Within HSE06+D3(BJ), SnPtS2TeSe (space group C2/m) (-2.4% uniaxial strain along [010]) is found to have a calculated direct band gap of 1.473 eV.
In2Sc2AlN5 (space group R3m) was studied in BEEF-vdW, where its calculated direct band gap equals 1.598 eV.
In4AlP5 (space group Imm2) was studied in r2SCAN meta-GGA, where its calculated direct band gap equals 1.441 eV. Experimentally, Al0.2In0.8P (P63mc) has a band gap of 1.8 eV (nanostructure, 300 K, broad cathodoluminescence peak assigned to the shell).
Within HSE06 hybrid DFT, MgZn3Te4 (space group P-4m2) is found to have a calculated direct band gap of 2.402 eV. In experiments on MgZn3Te4 (alloy, F-43m), the band gap is 2.4 eV (UV-vis-NIR transmittance).
Within HSE06 hybrid DFT, LiCu3TiTe4 (space group P-43m) (+4.5% biaxial strain in the (111) plane, other dimensions held) is found to have a calculated direct band gap of 2.073 eV, an E_strained − E_unstrained of 23.82 meV atom⁻¹ and a direction-averaged in-plane stress σip (positive for tension) of 3.001 GPa.
MgAs2O6 (space group P-31m) (-2.4% uniaxial strain along [11-20]) was studied in HSE06 hybrid DFT, where its calculated direct band gap equals 5.827 eV, its E_strained − E_unstrained equals 6.028 meV atom⁻¹ and its σ (uniaxial, tension positive) equals -8.073 GPa.
FrRbK2OCl2 (space group I4mm) was studied in SCAN+rVV10, where its calculated direct band gap equals 1.196 eV.
Within HSE06 hybrid DFT, Li2PtS2 (space group Cmc2_1) is found to have a calculated direct band gap of 2.699 eV.
Within PBEsol+D3, SrGaAlTe4 (space group P4/nbm) is found to have a calculated direct band gap of 0.515 eV.
ScGa4AlN6 (space group P3m1) was studied in LC-ωPBE, where its calculated direct band gap equals 8.888 eV.
Within DD-RSH-CAM, Cd2Zn3O5 (space group Cm) (+2.4% uniaxial strain along [100]) is found to have a calculated direct band gap of 2.420 eV. Experiment gives Cd0.4Zn0.6O (alloy, wurtzite, P63mc) an optical gap of 2.95 eV (direct, electrodeposited polycrystalline film, optical transmission).
K2AuF (space group R-3m) (on the lattice of Rb2AuF) was studied in GGA-PBEsol, where its calculated direct band gap equals 2.436 eV.
AlB3N4 (space group P-43m) (-1.5% uniaxial strain along [110]) was studied in DD-RSH-CAM, where its calculated direct band gap equals 5.684 eV.
CuBOSe (space group Cc) was studied in HSE06 hybrid DFT, where its calculated direct band gap equals 2.651 eV.
Within evGW@r2SCAN, SiBr3 (space group R-3) (at 3 GPa) (remark: doubtful: the step to a band edge, which was taken from another method's bands, may not hold here) is found to have a calculated direct band gap of 6.933 eV.
Within GGA-PBEsol, Al2B3N5 (space group Imm2) is found to have a calculated direct band gap of 3.065 eV.
scheelite-type ScVO4 (space group I41/a) (+0.75% biaxial strain in the (001) plane) was studied in HSE06 hybrid DFT, where its calculated direct band gap equals 3.958 eV. As measured, unstrained ScVO4 (I41/amd) has an optical gap of 3.49 eV (77 K, lowest band of the luminescence excitation spectrum).
LaSeO3H (space group P2_1/m) was studied in GGA-PBEsol, where its calculated direct band gap equals 2.591 eV.
Cs2KCo3Se6 (space group C2/m) (+1.2% biaxial strain in the (100) plane) was studied in evGW0@r2SCAN, where its calculated direct band gap equals 1.780 eV.
LiGaSSe (space group Cm) was studied in PBE0-1/3, where its calculated direct band gap equals 2.935 eV.
Within DSH, NaMg2AlS4 (space group I-42m) is found to have a calculated direct band gap of 5.560 eV.
Within HSE06 hybrid DFT, Li3H3As2 (space group Pm) is found to have a calculated direct band gap of 2.558 eV.
Ca4Ga6O13 (space group I-43m) (on the lattice of Ca4Al6O13) was studied in HSE12s, where its calculated direct band gap equals 5.517 eV.
ScSbSe3 (space group P2_1/m) (-2% uniaxial strain along [100]) was studied in TASK, where its calculated direct band gap equals 1.459 eV.